Simulation summary

Zn₅Sr in P6/mmm, No. 191 | PET-OMAD-S (machine-learned potential) | Hill-averaged shear modulus G_H: 34.10 GPa | Hill-averaged Young's modulus: 86.67 GPa | c11: 94.71 GPa | c12: 41.46 GPa | c13: 43.43 GPa | c33: 126.7 GPa
AlB2-type TiB₂ in P6/mmm, No. 191, pressurized to 2.5 GPa | PET-OMAD-S (machine-learned potential) | Hill-averaged shear modulus G_H: 254.9 GPa | Hill-averaged Young's modulus: 572.8 GPa | c11: 658.4 GPa | c12: 73.51 GPa | c13: 96.25 GPa | c33: 458.0 GPa [observed: TiB2 (P6/mmm) at ambient pressure: shear modulus = 263 GPa, Young's modulus = 551 GPa (298 K), C12 = 48 GPa (single crystal, dynamic resonance), C13 = 98.4 GPa (single crystal, 300 K, rectangular parallelepiped resonance), C33 = 439.3 GPa (single crystal); TiB2 (hexagonal, P6/mmm) at ambient pressure: C11 = 690 GPa (single crystal, 298 K)]
SnCs₂Br₂Cl₄ in I4/mmm, No. 139 | PBEsol | Hill-averaged shear modulus G_H: 6.22 GPa | Hill-averaged Young's modulus: 15.72 GPa | highest Gamma-point phonon wavenumber of the calculated cell: 285.1 1/cm | polycrystalline Poisson's ratio ν (Hill average): 0.264 | longitudinal wave speed c_L in a polycrystal: 2.224 km s⁻¹ | v_t (polycrystal): 1.259 km s⁻¹
TaW₇ in P4̄m2, No. 115 | PET-MAD-S 1.6 (machine-learned potential) | Hill-averaged shear modulus G_H: 120.3 GPa | Hill-averaged Young's modulus: 307.7 GPa | c11: 446.9 GPa | c12: 130.2 GPa | c13: 121.8 GPa | c33: 447.7 GPa
AlInN₂ in R3m, No. 160, (0001)-plane biaxial strain: +1% | PBEsol | Hill-averaged shear modulus G_H: 74.43 GPa | Hill-averaged Young's modulus: 192.1 GPa | c11: 265.7 GPa | c12: 93.97 GPa | c13: 83.53 GPa
2H-SnS₂ | PBE+D3(BJ) | Hill-averaged shear modulus G_H: 23.23 GPa | Hill-averaged Young's modulus: 57.27 GPa | c11: 126.4 GPa | c12: 32.85 GPa | c13: 13.68 GPa
NbRu2Al in P4/mmm | PET-OMAD-S (machine-learned potential) | Hill-averaged shear modulus G_H: 115.5 GPa | Hill-averaged Young's modulus: 295.2 GPa | c11: 373.4 GPa | c12: 159.8 GPa | c13: 134.2 GPa | c33: 397.3 GPa
TaTiCN in P4/mmm, No. 123 | PET-OMAD-S (machine-learned potential) | Hill-averaged shear modulus G_H: 162.3 GPa | Hill-averaged Young's modulus: 410.2 GPa | c11: 494.4 GPa | c12: 236.5 GPa | c13: 126.3 GPa | c33: 636.4 GPa